Calculated properties

optB86b-vdW predicts that a neutral native Te interstitial (Te$_{\mathrm{i}}$) in Sb$_{6}$SSe$_{3}$Te$_{5}$ in P1 (cell size N$_{atoms}$ = 30) has a computed widest gap in the density of states around E$_{F}$ of 0.276 eV and a computed energy gap between occupied and unoccupied states of 0.276 eV.
MS-B86bl predicts that a Zn substitutional on Al (Zn$_{\mathrm{Al}}$) (site 3 of 4) in Al$_{2}$PAs in R3 (1/16 substitution) has a computed widest gap in the density of states around E$_{F}$ of 0.973 eV and a computed energy gap between occupied and unoccupied states of 0.000 eV.
HSE06 hybrid DFT gives Si substituting for C (4-fold site) in CaC2-III in C2/m (1 in 48) a computed widest gap in the density of states around E$_{F}$ of 2.154 eV and a computed energy gap between occupied and unoccupied states of 2.154 eV.
optB86b-vdW gives a Ge substitutional on Bi (Ge$_{\mathrm{Bi}}$) in Bi$_{2}$O$_{3}$ in Pbcn (Ge doping level: 12.5%) a computed widest gap in the density of states around E$_{F}$ of 1.979 eV and a computed energy gap between occupied and unoccupied states of 0.000 eV. Measurements on Bi2O3 (phase not stated) find a band gap of 2.8 eV (n-type).
rev-vdW-DF2 gives SrSnO$_{3}$ in Imma a computed widest gap in the density of states around E$_{F}$ of 1.891 eV and a computed energy gap between occupied and unoccupied states of 1.891 eV. Experimentally, SrSnO3 (Pnma) has an optical gap of 4.1 eV (roughly, an indirect gap, at an unstated temperature).
r2SCAN meta-GGA predicts that the neutral O vacancy (V$_{\mathrm{O}}$) in InSb$_{2}$O$_{4}$Br in P4/mmm (cell size N$_{atoms}$ = 32) has a computed widest gap in the density of states around E$_{F}$ of 0.802 eV and a computed energy gap between occupied and unoccupied states of 0.746 eV.
HSE06 hybrid DFT predicts that a neutral In antisite on the Cr site (In$_{\mathrm{Cr}}$) in InCrO$_{3}$ in R$\bar{3}$ (cell size N$_{atoms}$ = 40) has a computed widest gap in the density of states around E$_{F}$ of 3.357 eV, a computed energy gap between occupied and unoccupied states of 3.357 eV, a net magnetic moment of the simulation cell (spin only) of 21 μ_B and a maximum site-projected spin moment of 2.883 μ_B.
optPBE-vdW predicts that MgB$_{2}$F$_{8}$ in C2/m has a computed widest gap in the density of states around E$_{F}$ of 8.445 eV and a computed energy gap between occupied and unoccupied states of 8.445 eV.
HSE06+D3(BJ) predicts that In$_{5}$Ga$_{3}$Se$_{7}$S in P1 has a computed widest gap in the density of states around E$_{F}$ of 1.372 eV and a computed energy gap between occupied and unoccupied states of 1.372 eV.
HSE06 hybrid DFT predicts that a Ru substitutional on Ge (Ru$_{\mathrm{Ge}}$) in GeAs$_{2}$Te$_{4}$ in R$\bar{3}$m (1/4 substitution) has a computed widest gap in the density of states around E$_{F}$ of 0.417 eV and a computed energy gap between occupied and unoccupied states of 0.417 eV.
PBE0+SOC predicts that a Pt substitutional on Pd (Pt$_{\mathrm{Pd}}$) in pyrite-type PdN$_{2}$ (1/16 substitution) (remark: doubtful: the cell isn't fully relaxed) has a computed widest gap in the density of states around E$_{F}$ of 1.182 eV and a computed energy gap between occupied and unoccupied states of 1.182 eV.
HSE06 hybrid DFT predicts that the neutral Sr vacancy (V$_{\mathrm{Sr}}$) (site 1 of 2) in Sr$_{5}$Cu$_{2}$O$_{8}$ in I4/mmm (cell size N$_{atoms}$ = 45) has a computed widest gap in the density of states around E$_{F}$ of 1.721 eV, a computed energy gap between occupied and unoccupied states of 0.072 eV, a net magnetic moment of the simulation cell (spin only) of 2 μ_B and a maximum site-projected spin moment of 0.137 μ_B.
TASK predicts that a F substitutional on O (F$_{\mathrm{O}}$) (site 4 of 12) in BaPdI$_{4}$O$_{12}$ in P1 (F doping level: 8.33%) has a computed widest gap in the density of states around E$_{F}$ of 1.012 eV and a computed energy gap between occupied and unoccupied states of 1.012 eV. In the lab, undoped BaPdI4O12 (P1) shows a band gap of 1.97 eV (UV-vis diffuse reflectance).
r2SCAN meta-GGA gives ZnV2O4 in R3m a computed widest gap in the density of states around E$_{F}$ of 0.545 eV and a computed energy gap between occupied and unoccupied states of 0.036 eV.
HISS gives Fe substituting for In (site 3 of 5) in In8PAs7 in Amm2 (1 in 16) a computed widest gap in the density of states around E$_{F}$ of 0.945 eV, a computed energy gap between occupied and unoccupied states of 0.945 eV, a net magnetic moment of the simulation cell (spin only) of 5 μ_B and a maximum site-projected spin moment of 3.897 μ_B.
DFT (PBEsol) gives a neutral Sc antisite on the Sb site (Sc$_{\mathrm{Sb}}$) in K$_{2}$ScSbTe$_{4}$ in P2/m (cell size N$_{atoms}$ = 32) a computed widest gap in the density of states around E$_{F}$ of 1.313 eV and a computed energy gap between occupied and unoccupied states of 1.313 eV.